Simulation summary

Task: estimate the r²SCAN result for matlockite-type YOCl(100) surface (9.8 Å film) (remark: doubtful: it includes the strain energy of another functional's geometry).
Answer: surface energy γ 0.89 J m⁻²

Task: estimate the WC result for rock-salt InN(001) surface (space group No. 225) (4.6 Å film).
Answer: work function φ 4.30 eV

Q: What does vdW-DF give for WS2 (space group No. 194)?
A: The calculated energy gap is 1.16 eV.
As measured, it has a band gap of 1.3 eV (2H, bulk).

Q: What does GGA-PBEsol give for Zn substituting for In (next to 1 As and 3 P) in In2B2AsP3 (space group No. 6) (1 in 8)?
A: The ΔE_sub is -0.85 eV.

Task: estimate the GGA-PBEsol result for Ga substituting for Si (12-fold site) in C49 TiSi2 (space group Cmcm) (12.5% Ga).
Answer: electronic DOS in a window of about ±0.4 eV centered on the Fermi energy 0.278 states/eV per atom

Q: What does Tersoff (force field) give for Si3C (space group No. 160)?
A: The mean atomic volume is 14.5 Å³/atom.

Task: estimate the r²SCAN result for N substituting for C (2-fold site) in rhombohedral B4C (1 in 12).
Answer: total spin moment per cell 1 μ_B and maximum spin magnetic moment on a single atom 0.373 μ_B

Q: What does GGA-PBEsol give for ScGaAl2O6 (space group No. 146)?
A: The mean electronic dielectric constant ε_∞ is 4.030, the long-wavelength index of refraction (isotropic average) is 2.007 and the double refraction (n_e − n_o) is -0.061.

Q: What does GGA-PBE give for In3AlGa2P3As3(10-10) surface (space group No. 157) (12.3 Å film)?
A: The mean NN distance is 2.462 Å, the slab thickness d between the centres of the outermost atoms is 11.23 Å and the shortest interatomic distance is 2.347 Å.

Q: What does LDA give for a two-dimensional structure of alpha-GeS (3 layers)?
A: The IP is 5.22 eV.
Experiment gives GeS (orthorhombic (GeS-type, Pnma)) an ionisation energy of 5.7 eV (photoemission).

Task: estimate the r²SCAN result for In2GaSb3 (space group No. 8).
Answer: lattice parameter a 7.855 Å, b 13.61 Å and cell parameter along the c axis 4.528 Å

Q: What does PBE+D3(BJ) give for a two-dimensional structure of ZrMoS4 (space group No. 51) (1 layer)?
A: The electronic DOS in a window of about ±0.2 eV centered on the Fermi energy is 0.577 states/eV per atom.